Simulation summary

1. HfVCrGa$_{4}$ [P4/nmm], compare: elements: RPBE RPBE equilibrium volume 15.59 Å³ per atom, RPBE formation energy -0.220 eV atom⁻¹, maximum local magnetic moment (RPBE) 0.77 Bohr magnetons
2. ZrFeAs [P$\bar{6}$2m], compare: mixture: RPBE RPBE equilibrium volume 16.10 Å³ per atom, RPBE formation energy -0.698 eV atom⁻¹, maximum local magnetic moment (RPBE) 1.92 Bohr magnetons
3. TiNb$_{5}$B$_{6}$S$_{6}$ [P31m], compare: mixture: RPBE RPBE equilibrium volume 17.10 Å³ per atom, RPBE formation energy -0.939 eV atom⁻¹
4. Hf$_{4}$NS [P6$_{3}$/mmc], compare: mixture: RPBE RPBE equilibrium volume 17.85 Å³ per atom, RPBE formation energy -0.985 eV atom⁻¹
5. spinel MgRh$_{2}$O$_{4}$ [Fd$\bar{3}$m], compare: mixture: RPBE RPBE equilibrium volume 11.75 Å³ per atom, RPBE formation energy -1.114 eV atom⁻¹; vs experiment: volume 11.08 Å³/atom (diffraction)
6. Li$_{3}$P [Fm$\bar{3}$m], compare: structure: RPBE RPBE equilibrium volume 13.55 Å³ per atom, RPBE formation energy -0.650 eV atom⁻¹; vs experiment: Li3P (P63/mmc): volume 14.63 Å³/atom (167 K, diffraction)